Ta2O5 (No. 59) | r2SCAN | theoretical energy gap 2.74 eV; vs expt.: Ta2O5 (Amm2): band gap 4.0 eV (powder, diffuse reflectance)
Mo4Se7Te (No. 6) | PBE+D3(BJ) | mean atomic volume 20.2 Å³/atom